DFT results

Compound & Space group & Case & Functional & Result & observed \\
\hline
C2/c clinoferrosilite (ferrous metasilicate) & - & - & r2SCAN+U & maximum magnetic moment on an individual atom 3.51 μ_B; magnetisation μ_0M 0.00 T; magnetic energy difference ΔE = E_other − E_FM (lowest-energy other order) -1 meV per magnetic atom & - \\
lead cadmium telluride (Pb3CdTe4) & Pm-3m & - & r2SCAN+rVV10 & calculated band-gap energy 0.0 eV & - \\
potassium cobalt oxide (KCoO2) & R-3m & non-spin-polarized & r2SCAN+U & formation energy -1.4 eV atom⁻¹ & - \\
α-tellurium dioxide & - & - & r2SCAN & Raman scattering efficiency of the strongest peak above 50 cm⁻¹ 1335.7 10⁻⁹ per cm and steradian; differential Raman cross-section per unit volume summed over all non-LO lines above 50 cm⁻¹ 4652.3 10⁻⁹ per cm and steradian; fraction of the total integrated Raman intensity in the strongest peak 29 %; ω_max(Γ) without LO-TO splitting 780 cm⁻¹ & highest zone-centre phonon = 786 cm⁻¹ (at 85 K, by Raman scattering, on a single crystal) \\